DFT results

SevenNet-l3i5 (machine-learned potential) gives antifluorite dirhodium phosphide a cell volume per atom of 14.3 A^3/atom. When it is measured, the volume is 13.85 Å³/atom (diffraction).